Task: estimate the DFT (LDA) result for Ni3V2O8 (Cmce).
Answer: largest spin moment on one atom 1.451 μB
When it is measured, the ordered moment is 2.28 μB (single crystal, for Ni, 0.1 K, single-crystal neutron diffraction).

Task: estimate the DFT (LDA) result for MgZn2NiO4 (Cmmm).
Answer: largest spin moment on one atom 1.516 μB

Task: estimate the DFT (r2SCAN) result for HNiOCl (Cm).
Answer: largest spin moment on one atom 1.624 μB

Task: estimate the TPSS result for In$_{Cu}$ in copper(I) tetracyanoborate (CuBC$_{4}$N$_{4}$) (P-43m) (1 in 4) (remark: doubtful: the result may have an error that comes from the set-up or the analysis).
Answer: largest spin moment on one atom 0.129 μB

Q: What does hybrid DFT (HSE06) give for lanthanum iron oxide (LaFeO$_{3}$) (Pnma)?
A: The largest spin moment on one atom is 4.128 μB.
When it is measured, the ordered moment is 4.6 μB (for Fe).

Task: estimate the DFT-PBEsol result for PtU (Cmcm) (remark: doubtful: this method may have relaxed the cell to another structure than the given one).
Answer: largest spin moment on one atom 0.760 μB

Task: estimate the PBEsol+U+SOC result for the (100) facet of holmium vanadate (HoVO$_{4}$) (I4$_{1}$/amd) (3.6 Å film).
Answer: largest spin moment on one atom 3.821 μB and largest orbital moment on one atom, in size 3.380 μB

Q: What does r²SCAN+D3(BJ) give for IrCs$_{2}$F$_{2}$Br$_{4}$ (C2/m)?
A: The largest spin moment on one atom is 0.563 μB.

Q: What does DFT (r2SCAN) give for C$_{O}$ (next to 4 Ca) in pyrochlore calcium pyroniobate (1 in 28) (remark: doubtful: two programs disagree under PBEsol)?
A: The largest spin moment on one atom is 0.851 μB.

Task: estimate the DFT (r2SCAN) result for Mo$_{Al}$ in yttrium monoaluminate perovskite (1 in 8) (remark: doubtful: differences from other cells or methods may come from unequal k-meshes, smearings or other settings).
Answer: largest spin moment on one atom 1.781 μB

Task: estimate the DFT (r2SCAN) result for the (110) facet of barium vanadium trisulfide (BaVS$_{3}$) (C222$_{1}$) (17.2 Å film).
Answer: largest spin moment on one atom 1.013 μB

Q: What does PBEsol+U give for americium diiodide (AmI$_{2}$) (P2$_{1}$/c)?
A: The largest spin moment on one atom is 6.694 μB.

Q: What does TM give for CrCuSrS$_{3}$ (P2$_{1}$/m)?
A: The largest spin moment on one atom is 2.897 μB.

Task: estimate the rVV10 result for a nanosheet of Rh$_{2}$BaF$_{12}$ (P-1) (2 layers).
Answer: largest spin moment on one atom 1.003 μB

Q: What does DFT-PBEsol give for the (001) surface of Cd2CuP2O8 (P-1) (19.5 Å film)?
A: The largest spin moment on one atom is 0.625 μB.

Task: estimate the DFT-PBEsol result for MoV$_{2}$SrO$_{8}$ (C2/m).
Answer: largest spin moment on one atom 1.099 μB

Task: estimate the DFT (r2SCAN) result for perovskite YTiO3 (Pnma).
Answer: largest spin moment on one atom 0.713 μB
As measured, it has an ordered moment of 0.77 μB (powder, for Ti, low temperature, neutron diffraction).

Task: estimate the DFT (r2SCAN) result for Sb$_{Pb}$ in HPb$_{2}$PF$_{10}$ (P-1) (1 in 4) (remark: doubtful: differences from other cells or methods may come from unequal k-meshes, smearings or other settings).
Answer: largest spin moment on one atom 0.195 μB

Q: What does rVV10 give for CrGe2F6 (P-1)?
A: The largest spin moment on one atom is 3.248 μB.

Q: What does BLYP give for FeLa$_{2}$LiO$_{6}$ (R-3) (remark: not the ground state)?
A: The largest spin moment on one atom is 2.342 μB.

Q: What does DFT (LDA) give for nickel(II) metavanadate (NiV$_{2}$O$_{6}$) (C2/c)?
A: The largest spin moment on one atom is 1.515 μB.

Task: estimate the HSEsol result for the (101) surface of FeNi5 (P4/mmm) (11.9 Å film).
Answer: largest spin moment on one atom 3.330 μB

Task: estimate the r²SCAN+D3(BJ)-ATM result for vanadium(III) oxyfluoride (VOF) (Pnma).
Answer: largest spin moment on one atom 1.699 μB

Q: What does HSE03 give for silver chromium thiophosphate (AgCrP$_{2}$S$_{6}$) (P2/c) (remark: not the ground state)?
A: The largest spin moment on one atom is 2.976 μB.